| crystal | space group | case | functional | remark | result | expt. |
|---|---|---|---|---|---|---|
| SnGeSiN4 | Pm | -1% biaxial strain in the (100) plane | SevenNet-l3i5 (machine-learned potential) | - | volume 13.1 Å³ per atom | - |
| Mo₂SSe₂Te | P3m1, #156 | biaxially strained by -1.6% in the (0001) plane | GW (G0W0 from PBE) | - | calculated smallest direct gap 1.372 eV | - |
| NiPS3 | C2/m | +0.5% biaxial strain in the (001) plane | PBE+D3(BJ) | - | volume 17.8 Å³ per atom | - |
| Mg2NiCd2Zn | F222 | +2% uniaxial strain along [100] | r²SCAN | - | longest distance from Cd to its first shell of neighbours 3.552 Å; mean transverse strain -0.608 % | - |
| bismuth telluride | - | nanosheet, +0.75% in-plane biaxial strain | LDA | - | lowest optical phonon at the zone centre (negative if imaginary) 40.47 cm⁻¹ | - |
| WIr₃O₈ | P2/m, #10 | - | LDA | - | energy of formation -1.53 eV per atom | - |
| hexagonal lanthanum oxide | - | - | GGA-PBEsol | - | lattice constant a 3.905 Å; lattice constant c 6.036 Å; density 6.788 g/cm³; mean distance to the nearest neighbour 2.418 Å | a = 3.937, c = 6.13 Å (hexagonal), density = 6.51 g/cm³ (theoretical full density) |
| Al₂AsN | P4̄m2, #115 | - | LDA | - | volume 15.3 Å³ per atom | - |
| zinc tin nitride | P2₁/c, #14 | - | r²SCAN | - | volume 14.2 Å³ per atom | - |
| TiTaSi₄ | F222, #22 | -1.6% uniaxial deformation along [100] | GGA-PBE | - | volume 14.3 Å³ per atom | - |
| Si₇C₄Ge₃ | Imm2, #44 | biaxially strained by +3% in the (001) plane | GGA-PBE | - | density of states within about 0.4 eV of the Fermi level 0.132 states/eV per atom | - |
| FeVO4 | Cmmm | - | LDA | - | net moment 0.25 μB per atom | - |
| spinel CdY2Se4 | Fd-3m | - | GGA-PBE | - | density 4.899 g/cm³; mean distance to the nearest neighbour 2.748 Å; lattice constant a 11.80 Å; mean distance from the Y site to its 6 nearest neighbours 2.870 Å | a = 11.65 Å (spinel) |
| AuLi₃ | Fm3̄m, #225 | - | r²SCAN | doubtful: it includes the strain energy of another functional's geometry | energy of formation -0.40 eV per atom | - |
| Li₄MnCo₃O₈ | P2/m, #10 | - | GGA-PBE | - | lattice constant a 4.950 Å; lattice constant b 5.778 Å; lattice constant c 5.039 Å; density 4.720 g/cm³; mean distance to the nearest neighbour 1.977 Å; β of the conventional cell 108.9 ° | - |
| KI | P63/mmc | at 2 GPa | PBE+D3(BJ) | without LO-TO splitting | top optical phonon 167 cm⁻¹ | KI (Fm-3m): highest zone-centre phonon = 101 cm⁻¹ (film, far-infrared transmission) |
| rock-salt zirconium nitride | Fm3̄m, #225 | +1% uniaxial deformation along [110] | GGA-PBEsol | - | density 7.418 g/cm³; mean distance to the nearest neighbour 2.270 Å; shortest distance from N to its first shell of neighbours 2.270 Å; longest distance from N to its first shell of neighbours 2.278 Å; mean transverse strain -0.295 % | unstrained ZrN (Fm-3m): density = 7.18 g/cm³ |
| tetragonal barium titanate | P4mm, #99 | biaxially strained by +1.6% in the (100) plane | GGA-PBE | doubtful: it includes the strain energy of another functional's geometry | energy relative to the unstrained cell -5.230 meV/atom | - |
| HfTi | R3̄m, #166 | - | PW91 | doubtful: it includes the strain energy of another functional's geometry | energy relative to the C2 structure 93.50 meV/atom | - |
| Ga₄AlNP₄ | R3m, #160 | - | GGA-PBEsol | - | energy of formation -0.39 eV per atom | - |
| scandium tantalate | Cmc2₁, #36 | - | GGA-PBE | - | volume 12.8 Å³ per atom | - |
| SnSiO₄ | C2, #5 | -2% uniaxial deformation along [001] | HSE06@PBE | - | calculated band gap 4.67 eV | - |
| Mg₃Li₂Au | P3̄m1, #164 | biaxially strained by -0.75% in the (101̄0) plane | PET-OMat-S (machine-learned potential) | - | volume 18.1 Å³ per atom | - |
| GaAlNP | P3m1, #156 | - | LDA | - | volume 14.6 Å³ per atom | - |
| FePd2Pt | Pmmm | - | GGA-PBEsol | - | net moment 0.99 μB per atom | - |
| Y5LuTa2O14 | C2/m | - | mBJ | - | hole mass (harmonic mean over directions) 2.857 m_e | - |
| SnPt₂S₆ | P3̄m1, #164 | - | PBE+D3(BJ) | - | lattice constant a 3.601 Å; lattice constant c 15.35 Å; density 6.756 g/cm³; mean distance to the nearest neighbour 2.453 Å | - |
| Y₂Re₄SiGeC₂ | Amm2, #38 | biaxially strained by -2.4% in the (001) plane | r²SCAN | - | calculated band gap 0.00 eV | - |
| ThRh₂Si₂ | I4/mmm, #139 | - | WC | - | calculated band gap 0.00 eV | - |
| SnSi₃ | P3̄m1, #164 | - | GFN1-xTB (tight binding) | - | volume 24.1 Å³ per atom | - |
| Li₂MgMn₃O₈ | R3̄m, #166 | +2.4% uniaxial deformation along [0001] | GGA-PBE | - | largest spin moment on one atom 2.875 μB | unstrained Li2MgMn3O8 (cation-ordered cubic spinel, P4332): ordered moment = 3 μB (powder, for Mn, 1.8 K, SQUID magnetisation isotherm up to 7 T) |
| potassium strontium vanadate | Pnma, #62 | - | rSCAN | - | hole mass (harmonic mean over directions) 2.300 m_e | - |